Simulation summary

hexagonal CoPd3 (P-6m2), P = 2 GPa / PBEsol / DOS at the Fermi level: 1.299 states/eV per atom / spin polarization near the Fermi level: -32.58 % / maximum atom-resolved spin moment: 1.994 Bohr magnetons [experiment: CoPd3 (alloy, Fm-3m) at ambient pressure: ordered moment = 2 μB (for Co, neutron diffuse scattering)]